Simulation summary

| compound | symmetry | system | experiment | functional | remark | result |
|---|---|---|---|---|---|---|
| Pd$_{3}$PtS$_{8}$ | P-3m1 | - | - | SevenNet-0 (machine-learned potential) | doubtful: it includes the strain energy of another functional's geometry | energy of mixing from PdS2 and PtS2 in the P-3m1 structure -3.716 meV/atom |
| Sn2CSi | C2 | - | - | HSE06 | - | theoretical band gap 0.0 eV |
| La$_{2}$Rh$_{2}$AlSi | P4mm | - | - | HISS | - | bulk modulus 67 GPa |
| dhcp palladium | - | +1.6% uniaxial strain along [11-20] | unstrained Pd (Fm-3m): volume 14.75 Å³/atom (diffraction) | vdW-DF-cx | - | volume 15 Å³/atom |
| TaNiTi$_{2}$ | P4/mmm | - | - | mBEEF | - | formation energy -0.2 eV/atom |
| TiSi5C6 | P3m1 | - | - | r2SCAN+D3(BJ)-ATM | - | formation energy -0.3 eV/atom |
| ScCoC$_{2}$ | P4/nmm | - | - | r2SCAN | - | resistivity at 300 K 11 μΩ cm |
| Hf$_{2}$SiGe$_{3}$N$_{8}$ | C2/m | - | - | TM | doubtful: the gap is so narrow that the bands may be inverted | electron effective mass 0.18 m_e |
| NbNi6Si | P-6m2 | - | - | r2SCAN+rVV10 | doubtful: it includes the strain energy of another functional's geometry | formation energy -0.3 eV/atom |
| CsMg$_{4}$PAs$_{2}$ | P4/mmm | -1% biaxial strain in the (100) plane | - | MACE-MPA-0 (machine-learned potential) | - | energy relative to the unstrained cell 0.823 meV/atom; mean in-plane stress, positive in tension -0.488 GPa |
| MgTi$_{2}$Sn | P4/mmm | - | - | optB86b-vdW | - | density of states within about 0.2 eV of the Fermi level 1.028 states/eV per atom; mean Fermi velocity 3.018 10⁵ m/s |
| ScCuPtSn | F-43m | - | - | r2SCAN | - | formation energy -0.7 eV/atom |
| CdZn$_{4}$Se$_{5}$ | R3m | - | - | Stillinger-Weber (force field) | - | lowest optical phonon at the zone centre (negative if imaginary) 39.55 cm⁻¹ |
| Sn$_{2}$Ge$_{2}$SSe$_{3}$ | Pm | - | - | MS1 | doubtful: it includes the strain energy of another functional's geometry | formation energy -0.3 eV/atom |
| Al$_{4}$NAs$_{3}$ | Pmm2 | on the lattice of Ga4NAs3 | - | HSE03 | - | theoretical band gap 0.0 eV |
| disilver telluride | P2$_{1}$2$_{1}$2$_{1}$ | - | Ag2Te (P21/c): volume 22.61 Å³/atom (diffraction) | PBEsol | - | volume 22 Å³/atom |
| BaPtGaSn$_{2}$ | Imm2 | - | - | r2SCAN+SOC | - | density of states within about 0.2 eV of the Fermi level 0.359 states/eV per atom |
| RbNaZrF$_{6}$ | P312 | - | - | PBEsol | - | formation energy -3.4 eV/atom |
| Be$_{3}$ZnSeTe$_{3}$ | Pm | -2% biaxial strain in the (100) plane | - | HSE06 | - | lowest optical phonon at the zone centre (negative if imaginary) 56.79 cm⁻¹ |
| Ta$_{2}$Ir | I4/mcm | - | - | PBEsol | - | volume 17 Å³/atom |
| K2PbSTe | P21/m | - | - | r2SCAN | - | lowest optical phonon at the zone centre (negative if imaginary) 35.63 cm⁻¹; mean electronic relative permittivity 5.011; long-wavelength refractive index (mean over directions) 2.239 |
| NiSnF$_{6}$ | R-3 | -1% uniaxial strain along [0001] | - | r2SCAN-L | - | magnetic moment 0.2 μB/atom |
| Hf$_{2}$SnSiO$_{8}$ | Cmm2 | - | - | r2SCAN | - | formation energy -3.0 eV/atom |
| TiAuCl$_{6}$ | P-1 | on the lattice of ZrAuCl6 | - | MS0 | - | density of states within about 0.2 eV of the Fermi level 0.129 states/eV per atom; spin polarisation near the Fermi level 3.07 %; largest spin moment on one atom 0.374 μB |